Formula  Symmetry  Case  experiment  Method  Remark  Cell volume per atom [A^3/atom]
Ti2WSi6  C222, orthorhombic  -  -  WC  -  13.7
MgTe  P3m1, trigonal  -  MgTe (P63mc): volume 32.42 Å³/atom (diffraction)  PET-MAD-S 1.6 (machine-learned potential)  -  33.8
TiV2Ga3  Cmmm, orthorhombic  -2.4% uniaxial strain along [010]  -  DFT-r2SCAN  -  14.2
MoFe3Si2  P4/mmm  -  -  MACE-MPA-0 (machine-learned potential)  -  11.0
CaBeSi2As4  I-4  -  -  PET-MAD-S 1.6 (machine-learned potential)  -  22.8
alpha-VIr  Cmmm  -  volume 13.67 Å³/atom (diffraction)  DFT (LDA)  -  13.1
VWTaO6  P42nm  -  -  PET-OMat-S (machine-learned potential)  not the ground state  11.9
CdMgO2  P4/mmm, tetragonal  -  -  DFT (LDA)  -  11.1
Zr2Ti2GeSi  P4mm  -  -  HISS  -  17.7
GaAlN2  P4/mmm, tetragonal  +3% uniaxial strain along [100]  -  DFT-r2SCAN  -  9.0
SbGa3P3As  R3m, rhombohedral  -  -  DFT-PBEsol  -  22.7
VTiCN  R3m, rhombohedral  at 2.5 GPa  -  DFT-r2SCAN  -  9.2
InGa2B2Sb5  R3m, rhombohedral  -  -  HSE12s  -  25.4
SnHfSi2O8  Cmm2  -  -  PET-MAD-S 1.6 (machine-learned potential)  -  9.9
WMoRu2  I4/mmm, tetragonal  -  -  vdW-DF-cx  -  14.6
TeSe2  R-3m, rhombohedral  +1% uniaxial strain along [1-100]  -  r²SCAN+D3(BJ)  -  28.0
LaYMo2N6  Amm2, orthorhombic  -2.25% biaxial strain in the (010) plane  -  DFT-PBEsol  -  13.7
ScZnRhO4  Imma  -  -  vdW-DF2  -  12.3
TiRhPt  Imm2, orthorhombic  -  -  DFT-r2SCAN  -  14.9
Zn2SnGeBi4  I-4  -  -  DFT-PBEsol  -  32.6
Ni2B  I4/mcm, tetragonal  at 1.5 GPa  Ni2B (I4/mcm) at ambient pressure: volume 8.82 Å³/atom (diffraction)  PET-MAD-S 1.6 (machine-learned potential)  -  8.5
Pt2AlGa  P4/mmm  -  -  DFT-HSE06  -  14.6
monoclinic NiP2  -  -  volume 14.50 Å³/atom (diffraction)  DFT-r2SCAN  -  14.6
LuCuOTe  P4/nmm  -  -  DFT-r2SCAN  -  17.9